Simulation summary

Within DFT (PBE), Ag7Li [Fm-3m, #225] (in the unit cell of LiPt7) is found to have a DOS within ~0.2 eV of EF of 0.270 states/eV per atom.

Within MACE-MPA-0 (machine-learned potential), GeZnO2 [Pmn21] is found to have a bulk modulus B0 of 21 GPa.

Within rSCAN, CdGa2PdSr [P4/nmm, #129] (remark: doubtful: the k-mesh, or the interpolation on it, may be too coarse) is found to have a DOS within ~0.2 eV of EF of 0.467 states/eV per atom.

Within DFT (PBE), AsCa3O8P [R3m, #160] (ε = +3% along [11-20], all other strain components zero) is found to have an effective mass of electrons of 0.51 mₑ.

Within DFT (PBEsol), zinc metasilicate [Imm2, #44] is found to have a theoretical Eg (direct) of 2.506 eV.

Au2P2Si [Cmcm, #63] was studied in PET-OMAD-S (machine-learned potential), where its cell volume per atom equals 19.1 Å³ per atom.

maricite-type sodium manganese orthophosphate (-1.5% (100) biaxial strain, out-of-plane dimension fixed) was studied in DFT (r2SCAN) (remark: not the ground state), where its highest spin magnetic moment among all atomic sites equals 4.174 Bohr magnetons, its energy relative to the unstrained structure equals 3.701 meV atom⁻¹ and its mean in-plane stress σ∥ (positive = tensile) equals -3.475 GPa.

LiNaTe4Y2 [Cm, #8] was studied in SevenNet-l3i5 (machine-learned potential), where its lowest Γ-point phonon frequency excluding acoustic modes (imaginary reported as negative) equals 37.91 cm-1.

hexagonal close-packed iridium (-1% biaxial strain parallel to (0001)) was studied in DFT (LDA), where its DOS within ~0.2 eV of EF equals 1.070 states/eV per atom, its energy relative to the unstrained structure equals 6.408 meV atom⁻¹ and its mean in-plane stress σ∥ (positive = tensile) equals -7.472 GPa.

Within LAK, beta-trisilicon tetranitride is found to have a cell volume per atom of 10.4 Å³ per atom. Measurements on it find a volume of 10.39 Å³/atom (200 K, diffraction).

Within DFT (PBE), Au2InSb2Sn [R3m, #160] (+0.75% [0001] uniaxial strain) is found to have a lattice parameter along the a axis of 4.893 Å, a unit cell dimension c of 22.83 Å, a ρ of 9.169 g cm⁻³, a mean nearest-neighbour distance of 2.897 Å, a smallest first-neighbour distance of tin of 2.871 Å and a first-shell Sn bond distance (max.) of 3.434 Å.

half-Heusler LiZnAs [F-43m] was studied in revPBE, where its effective mass of electrons equals 0.04 mₑ.

InGaScAlO6 [R3] (-3% uniaxial strain along [0001]) was studied in DFT (PBE), where its lattice parameter along the a axis equals 5.259 Å, its unit cell dimension c equals 13.50 Å, its ρ equals 5.431 g cm⁻³, its mean nearest-neighbour distance equals 1.976 Å, its smallest first-neighbour distance of indium equals 2.098 Å and its first-shell In bond distance (max.) equals 2.321 Å.

LuO8ScTa2 [P2, #3] was studied in MACE-MPA-0 (machine-learned potential), where its cell volume per atom equals 12.3 Å³ per atom.

Within DFT (PBE), KLi2NaSe2 [P4mm, #99] is found to have a total (electronic + ionic) dielectric constant of 12.2.

CO6Si2 [C222, #21] was studied in HSE06@PBE, where its theoretical energy band gap equals 7.90 eV.

SnSi3O8 [C2/m] (-0.5% biaxial strain in the (100) plane) was studied in DFT (r2SCAN), where its lattice parameter along the a axis equals 8.602 Å, its length of lattice vector b equals 5.637 Å, its unit cell dimension c equals 4.325 Å, its ρ equals 5.243 g cm⁻³, its mean nearest-neighbour distance equals 1.798 Å and its smallest first-neighbour distance of silicon equals 1.756 Å.

Within DFT (PBEsol), InGaNAs [Pm] (-1% uniaxial strain along [010]) is found to have a first-shell Ga bond distance (max.) of 2.118 Å and a mean lateral strain ε_lat of 0.267 %.

CSiSnTi [Pmm2, #25] was studied in DFT (PBE), where its net magnetic moment μ equals 0.30 μB/atom.

N3NbTaV [P-6, #174] was studied in DFT (PBEsol) (remark: doubtful: it includes the strain energy of another functional's geometry), where its formation energy equals -1.26 eV atom⁻¹.

Li2InSb [P4/mmm] (+2.4% biaxial strain in the (001) plane, other dimensions held) was studied in DFT (PBEsol) (remark: doubtful), where its DOS within ~0.2 eV of EF equals 0.304 states/eV per atom and its mean magnitude of the group velocity on the Fermi surface equals 9.524 10⁵ m/s.

AlCu2GaO4 [P-3m1, #164] was studied in DFT (PBE), where its effective mass of electrons equals 0.53 mₑ.

A sheet of WMo2S6 was studied in DFT (PBE), where its E_vac − E_CBM equals 4.25 eV.

B3InP4 [P-43m, #215] was studied in GFN1-xTB (tight binding), where its cell volume per atom equals 15.6 Å³ per atom.

Within mBJ, GeHfO8Zr2 [Pmm2, #25] is found to have a hole eff. mass (directional harmonic avg.) of 1.593 mₑ.

Within PW91, Si2GeO6 [C222] (remark: doubtful) is found to have a hole eff. mass (directional harmonic avg.) of 3.038 mₑ.

MoO9W2 [Cmmm, #65] (-2.4% [010] uniaxial strain) was studied in PET-OMAD-S (machine-learned potential), where its cell volume per atom equals 14.7 Å³ per atom.

Within DFT (PBE), InAl2GaPAs3 [Pm] (+1.5% biaxial strain in the (001) plane, other dimensions held) (remark: doubtful) is found to have a hole eff. mass (directional harmonic avg.) of 0.127 mₑ.

HfO6Pb2Ti [P4/mmm, #123] was studied in DFT (PBE), where its formation energy equals -2.39 eV atom⁻¹.

Within DFT (PBE), Al3Sc2Ta2 [P6/mmm, #191] is found to have a DOS within ~0.2 eV of EF of 0.580 states/eV per atom.

Within PET-MAD-S 1.6 (machine-learned potential), Hf2TiGeO8 [P2] (+1.5% uniaxial strain along [001], other dimensions held) is found to have an energy relative to the unstrained structure of 1.706 meV atom⁻¹ and a longitudinal stress in uniaxial tension (+) or compression (−) of 2.940 GPa.

Within DFT (PBEsol), NiAs-type titanium monoarsenide is found to have a ρ of 5.954 g cm⁻³, a mean nearest-neighbour distance of 2.578 Å, a lattice parameter along the a axis of 3.606 Å, a unit cell dimension c of 6.083 Å and an average distance from the Ti site to its 8 nearest neighbors of 2.694 Å. Experiment gives TiAs (P63/mmc) a = 3.64, c = 6.15 Å (β, NiAs type).